SbFeNi2O6 (#146), under biaxial strain of +1% in the (0001) plane by PET-OMat-S (machine-learned potential) => strain energy per atom 2.254 meV/atom, mean in-plane stress σ∥ (positive = tensile) 3.299 GPa
Cs3CuF5 (#127) by DFT (PBE) => formation energy per atom -2.34 eV per atom
Cs2HfTiBr6 (#164) by BLYP => magnetization M 0.20 μ_B/atom
W3N8 (#65), under biaxial strain of -0.5% in the (100) plane by SevenNet-0 (machine-learned potential) (remark: doubtful: it relaxed to a cell whose proportions differ from the given one's by over 8%) => strain energy per atom 0.907 meV/atom, mean in-plane stress σ∥ (positive = tensile) -2.329 GPa
LiNiO2 (C2/m), +4.5% biaxial strain in the (100) plane, other dimensions held by DFT (PBEsol) => theoretical Eg 0.00 eV [experiment: unstrained LiNiO2 (R-3m): band gap = 0.4 eV (powder)]
NbCoCu (#74), under biaxial strain of +1.6% in the (001) plane by DFT (LDA) => magnetization M 0.00 μ_B/atom
ordered Ga0.5Al0.5As (#156) by GW (G₀W₀@PBE) => theoretical Eg 1.52 eV
AsTaF8 (Cmmm) by PBE+D3(BJ) (remark: doubtful) => hole eff. mass (directional harmonic avg.) 2.675 mₑ